DFT results

## TiCrSb (P-62m)
PET-OMat-S (machine-learned potential) results
bulk modulus: 98 GPa

## TaSiC2 (R3m)
PET-OMat-S (machine-learned potential) results
bulk modulus: 193 GPa

## ordered Ga₀.₅Al₁.₅S₃ (R-3)
SevenNet-l3i5 (machine-learned potential) results
bulk modulus: 70 GPa

## TiSiC2 (P63mc)
PET-OMat-S (machine-learned potential) results
bulk modulus: 173 GPa

## ILuPTl (R3m)
PET-OMat-S+D3(BJ) (machine-learned potential) results
bulk modulus: 28 GPa

## Ba₃O₉SnZr₂ (P-3m1)
SevenNet-l3i5 (machine-learned potential) results
bulk modulus: 148 GPa

## Al₂As₃Ga (P3m1), using the GaAl₂P₃ cell parameters
PET-MAD-S 1.6 (machine-learned potential) results
bulk modulus: 111 GPa

## ScMn2AlAs (I4mm)
SevenNet-0 (machine-learned potential) results
bulk modulus: 83 GPa

## tiemannite (mercury selenide)
DFT (LDA) results
bulk modulus: 58 GPa
experiment: bulk modulus 50 GPa

## ReSSe (P-3m1)
vdW-DF-cx results
bulk modulus: 57 GPa

## barium titanate (Pm-3m), using the BaPbO₃ cell parameters
DFT-PBEsol results
bulk modulus: 52 GPa
experiment: unstrained BaTiO3 (tetragonal, P4mm): bulk modulus 168 GPa (single crystal, 298 K, Reuss value from single-crystal elastic constants)

## hawleyite (cadmium sulfide)
MACE-MPA-0+D3(BJ) (machine-learned potential) results
bulk modulus: 57 GPa
experiment: CdS (greenockite, P63mc): bulk modulus 60.7 GPa (single crystal, 298 K, adiabatic, constant electric field)

## CuCoAl2 (P4/mmm)
DFT (LDA) results
bulk modulus: 170 GPa

## OSnYb₃ (Pm-3m), using the Sr₃SnO cell parameters
SevenNet-l3i5 (machine-learned potential) results
bulk modulus: 14 GPa

## silicon carbide (R-3m)
GFN1-xTB (tight binding) results
bulk modulus: 197 GPa
experiment: SiC (β (cubic), F-43m): bulk modulus 224 GPa

## AlGaNP (P3m1)
MACE-MPA-0 (machine-learned potential) results
bulk modulus: 95 GPa